Calculated properties

Au2HgSnS3Te (Cm) by DFT (r2SCAN) -> mean distance from the Au site to its 4 nearest neighbours 2.683 Å
Y3TiN4 (Cmmm) by hybrid DFT (HSE06) -> density of states within about 0.2 eV of the Fermi level 0.170 states/eV per atom
Cu4SnGeS6 (Cm) by DFT (PBEsol) -> formation energy -0.37 eV per atom
MnRh (Pm-3m) by hybrid DFT (HSE06) -> volume 14.7 Å³ per atom [measured: volume 14.20 Å³/atom (diffraction)]
YAlN2 (P3m1), uniaxial [1-100] strain of +1.5% by QSGW -> computed band gap 3.43 eV
NaCuS (P-6m2) by revTPSS -> volume 18.1 Å³ per atom
aluminum vanadate (Cmcm) by SevenNet-0+D3(BJ) (machine-learned potential) (remark: without LO-TO splitting) -> highest zone-center phonon frequency 900 cm⁻¹
CaNi2GaSi (I4mm) by DFT (r2SCAN) -> resistivity from phonons at 300 K (in the basal plane) 14.65 μΩ cm, resistivity from phonons at 300 K (along c) 16.41 μΩ cm, electron-phonon coupling constant λ 0.369, electrons' mean free path at 300 K 7.491 nm